rhombohedral CoLiC₂O₆ in R3̄ by HSE06 hybrid DFT (remark: doubtful) => hole effective mass (harmonic mean over directions) 2.110 m_0
monoclinic C₂H₉N₁₁O₈ in C2/c, at 2 GPa by r2SCAN+rVV10 => hole effective mass (harmonic mean over directions) 3.990 m_0
Mg2Cd5Te7 in R3m, +1.5% biaxial strain in the (0001) plane by DFT (PBEsol) => hole effective mass (harmonic mean over directions) 0.219 m_0, E_strain 3.046 meV per atom, mean in-plane stress (negative in compression) 1.018 GPa
NaCu2VS4 in P-42m, +2.4% uniaxial strain along [110] by r2SCAN meta-GGA (remark: doubtful) => hole effective mass (harmonic mean over directions) 0.844 m_0
orthorhombic Ga₄InP₂As₃ in Imm2, -4.5% biaxial strain in the (001) plane by DFT (PBEsol) => hole effective mass (harmonic mean over directions) 0.118 m_0, E_strain 36.41 meV per atom, mean in-plane stress (negative in compression) -5.968 GPa
orthorhombic bismuth oxyselenide in Immm, on the lattice of Bi2O2S by DFT (PBEsol) (remark: doubtful) => hole effective mass (harmonic mean over directions) 0.548 m_0; vs measured: unstrained Bi2O2Se (I4/mmm): hole mass = 2.41 m_e (single crystal, longitudinal, ARPES)
orthorhombic Na₆Cs₃SbAs₂O₁₂ in I222, +3% shear strain between [010] and [001] by DFT (PBEsol) (remark: doubtful) => hole effective mass (harmonic mean over directions) 2.147 m_0
tetragonal digallium trisulfide in I4₁md by mTASK => hole effective mass (harmonic mean over directions) 0.768 m_0
tetragonal carborundum in I4̄ by DFT (PBEsol) (remark: doubtful) => hole effective mass (harmonic mean over directions) 0.588 m_0; vs measured: SiC (phase not stated): hole mass = 1 m_e (mean value)
triclinic C₅₁H₃₃Cl₃O₄S₄ in P1 by MGGAC => hole effective mass (harmonic mean over directions) 4.305 m_0
trigonal Ni₂ZnBr₆ in P3̄1m, on the lattice of CdNi2Br6 by rVV10 (remark: doubtful) => hole effective mass (harmonic mean over directions) 1.095 m_0
triclinic C₆H₂B₂Cl₂O₄ in P1̄, at 4 GPa by DFT-LDA (remark: doubtful) => hole effective mass (harmonic mean over directions) 1.316 m_0
orthorhombic oxygen difluoride in Pnma by DFT-LDA => hole effective mass (harmonic mean over directions) 4.506 m_0
Cu4Cd2SiGeS8 in Amm2 by MS1 => hole effective mass (harmonic mean over directions) 0.519 m_0
CsRbNaYCl6 in F-43m, -0.8% biaxial strain in the (001) plane by r2SCAN meta-GGA (remark: doubtful) => hole effective mass (harmonic mean over directions) 1.755 m_0
AgGa4AlSe8 in P-42m, on the lattice of AgIn4AlSe8 by HSE06 hybrid DFT (remark: doubtful) => hole effective mass (harmonic mean over directions) 1.279 m_0
tetragonal AgRaSF in P4/nmm by WC => hole effective mass (harmonic mean over directions) 0.673 m_0
tetragonal AgLuOSe in P4/nmm by DFT-LDA (remark: doubtful) => hole effective mass (harmonic mean over directions) 0.331 m_0
trigonal ZrSiC₂ in P3m1 by r2SCAN meta-GGA => hole effective mass (harmonic mean over directions) 0.341 m_0
tetragonal C₈H₃₂N₄O₁₆P₄ in I4̄, at 2 GPa by optB86b-vdW (remark: doubtful) => hole effective mass (harmonic mean over directions) 6.938 m_0
triclinic C₂₆H₁₂S₈ in P1̄ by TASK (remark: doubtful) => hole effective mass (harmonic mean over directions) 1.236 m_0
monoclinic Hf₃S₅Se in Cm, +1.5% shear strain between [010] and [100] by HLE17 => hole effective mass (harmonic mean over directions) 0.409 m_0
orthorhombic Ga₃Al₅N₈ in C222, +0.75% uniaxial strain along [100] by HSE06 hybrid DFT (remark: doubtful) => hole effective mass (harmonic mean over directions) 0.739 m_0
cubic xenon in Im3̄m, at 2 GPa by r2SCAN+D3(BJ) (remark: doubtful) => hole effective mass (harmonic mean over directions) 0.987 m_0